| Crystal | Space group | System | Method | Remark | Result | measured |
|---|---|---|---|---|---|---|
| lanthanum ferrite | #167 | - | DFT-PBEsol | - | formation energy from the elements -2.51 eV/atom | LaFeO3 (Pnma): formation enthalpy -1374 kJ/mol (298 K) |
| Sn2CoFe | #191 | +3.6% biaxial strain in the (0001) plane | DFT-PBEsol | - | theoretical bandgap energy 0.00 eV | - |
| zinc-blende gallium antimonide | #216 | +2% uniaxial strain along [110] | MACE-MPA-0 (machine-learned potential) | - | strain energy 2.437 meV atom⁻¹; uniaxial stress (tension positive) 1.299 GPa | - |
| strontium magnesium fluoride | #36 | - | DFT-PBE | - | lowest zone-centre optic mode frequency (negative when imaginary) 56.50 cm^-1; average electronic part of the relative permittivity 2.149; directionally averaged long-wavelength refractive index 1.466 | - |
| Zr2CsP2 | #139 | - | DFT-PBEsol | doubtful: it includes the strain energy of another functional's geometry | formation energy from the elements -0.81 eV/atom | - |
| Ca3AsF3 | #221 | - | DFT-PBEsol | without LO-TO splitting | top zone-centre optical mode 354 cm^-1 | - |
| ZnCd4S2Te3 | #160 | - | PET-OMat-S (machine-learned potential) | - | VRH shear modulus G 15.61 GPa; polycrystalline Young's modulus (Hill) 41.60 GPa; ν (Hill average) 0.333; vL (polycrystal) 3.459 km/s; transverse elastic wave velocity in the polycrystal 1.732 km/s; elastic Debye temperature θD 184.7 K | - |
| Ge3Si | #160 | +1.2% shear strain between [0001] and [11-20] | DFT-PBEsol | without LO-TO splitting | top zone-centre optical mode 396 cm^-1 | - |